Simulation summary

r2SCAN predicts that Mo2RhPt [Pmm2] has an a-axis resistivity at 300 K of 10 micro-ohm cm, a resistivity ρ_b at T = 300 K of 11 micro-ohm cm and an electrical resistivity along the c axis at 300 K of 14 micro-ohm cm.
r2SCAN gives SrBON [P21/c] (at 600 K) a wavenumber below which modes carry 50% of the heat in a polycrystal with 100 nm grains of 59 cm-1 and a wavenumber below which modes carry 90% of the heat in a polycrystal with 100 nm grains of 177 cm-1.
HSE06 with spin–orbit coupling predicts that conduction electrons in Ba2MgSbAs [Cmc21] has a 900 K Seebeck coefficient when doped to 1e+18 carriers per cubic centimeter of -550 μV/K, a 900 K Seebeck coefficient when doped to 1e+19 carriers per cubic centimeter of -355 μV/K, a 900 K Seebeck coefficient when doped to 1e+20 carriers per cubic centimeter of -180 μV/K and a 900 K Seebeck coefficient when doped to 1e+21 carriers per cubic centimeter of -81 μV/K.
r2SCAN gives AlN [F-43m] a static relative permittivity of 8. Experimentally, AlN (F-43m) has a static permittivity of 8.07 (film, from the ellipsometric dielectric function).
r2SCAN+U predicts that Ba2CaCr2O6 [I4/mmm] (at T = 300 K) has a wavenumber below which modes carry 50% of the heat in a polycrystal with 100 nm grains of 86 cm-1 and a wavenumber below which modes carry 90% of the heat in a polycrystal with 100 nm grains of 316 cm-1.
r2SCAN+U predicts that NdVO3 [P-1] has a V/N of 12 Å³/atom. When NdVO3 (Pm-3m) is measured, the volume is 11.77 Å³/atom (diffraction).
HSE06 with spin–orbit coupling gives holes in BaNbO3 [P63/mmc] a 600 K Seebeck coefficient when doped to 1e+18 carriers per cubic centimeter of 632 μV/K, a 600 K Seebeck coefficient when doped to 1e+19 carriers per cubic centimeter of 437 μV/K, a 600 K Seebeck coefficient when doped to 1e+20 carriers per cubic centimeter of 242 μV/K and a 600 K Seebeck coefficient when doped to 1e+21 carriers per cubic centimeter of 80 μV/K.
HSE06 with spin–orbit coupling gives conduction electrons in Sr2PtO3 [Immm] a maximum power factor per unit relaxation time (PF/τ) at 300 K of 36 ×10¹⁰ W/(m K² s), a maximum power factor per unit relaxation time (PF/τ) at 600 K of 67 ×10¹⁰ W/(m K² s) and a maximum power factor per unit relaxation time (PF/τ) at 900 K of 97 ×10¹⁰ W/(m K² s).
r2SCAN predicts that TiGeSi [C2/c] has an electron–phonon mass-enhancement parameter λ of 0.32, a Σλ_ν/λ for the three lowest phonon branches (ν = 1–3) of 22 %, a superconducting transition temperature of 0.00 K, an anisotropic superconducting transition temperature of 0.00 K, an electronic heat capacity coefficient renormalised by electron-phonon coupling of 3.4 mJ/(K² mol of formula units) and a DOS at E_F summed over both spin channels of 0.36 per eV per atom.
r2SCAN predicts that Ag2ZnSiO4 [Pc] (remark: signs depend on the cell's orientation) has a piezoelectric constant e11 of 0.56 C m⁻², a piezoelectric constant e12 of -0.28 C m⁻², a piezoelectric constant e13 of -0.39 C m⁻², a piezoelectric constant e15 of -0.15 C m⁻², a piezoelectric constant e24 of 0.10 C m⁻² and a piezoelectric constant e26 of -0.15 C m⁻².
r2SCAN+rVV10 and r2SCAN gives zirconium nitride iodide (ZrNI) [R-3m] a hole–LO-phonon Fröhlich coupling α_h of 0.960, a h⁺ polaron binding energy of 51 meV, a hole polaron effective mass of 1.0 mₑ and a mean longitudinal optical phonon energy of 53 meV.
r2SCAN+U predicts that T-phase bismuth ferrite has a magnitude of the Fe spin magnetic moment with spin-orbit coupling of 3.73 μ_B.
r2SCAN+rVV10 and r2SCAN gives C16H14K2N6O5 [C2] (remark: signs depend on the cell's orientation) a piezoelectric constant e14 of -0.04 C m⁻², a piezoelectric constant e16 of 0.03 C m⁻², a piezoelectric constant e21 of -0.03 C m⁻², a piezoelectric constant e22 of -0.05 C m⁻², a piezoelectric constant e23 of 0.06 C m⁻² and a piezoelectric constant e25 of 0.04 C m⁻².
HSE06 with spin–orbit coupling predicts that holes in Bi2Sn4Se7 [C2/m] has a 300 K Seebeck coefficient when doped to 1e+18 carriers per cubic centimeter of -57 μV/K, a 300 K Seebeck coefficient when doped to 1e+19 carriers per cubic centimeter of -41 μV/K, a 300 K Seebeck coefficient when doped to 1e+20 carriers per cubic centimeter of 73 μV/K and a 300 K Seebeck coefficient when doped to 1e+21 carriers per cubic centimeter of 17 μV/K.
r2SCAN gives zinc tantalate (ZnTa2O6) [P321] (at T = 300 K) a cubic-to-harmonic force ratio in percent at classical thermal displacements of 15, a four-phonon scattering as a percentage of all scattering of heat-carrying phonons of 6 and a percentage contribution of tunneling to thermal conductivity of 15.
r2SCAN+U predicts that FeV2O6 [C2/m] (at T = 300 K) has a lattice thermal conductivity κ_L of 4.6 W/m·K, an isotopically pure κ_ph of 4.6 W/m·K, a κ_L at 100 nm grain size of 3.9 W/m·K, a lattice component of thermal diffusivity of 1.7 mm²/s, a constant-volume heat capacity of 2.68 MJ/(m³ K) and a heat-capacity-weighted mean anharmonic linewidth relative to frequency (%) of 3.3.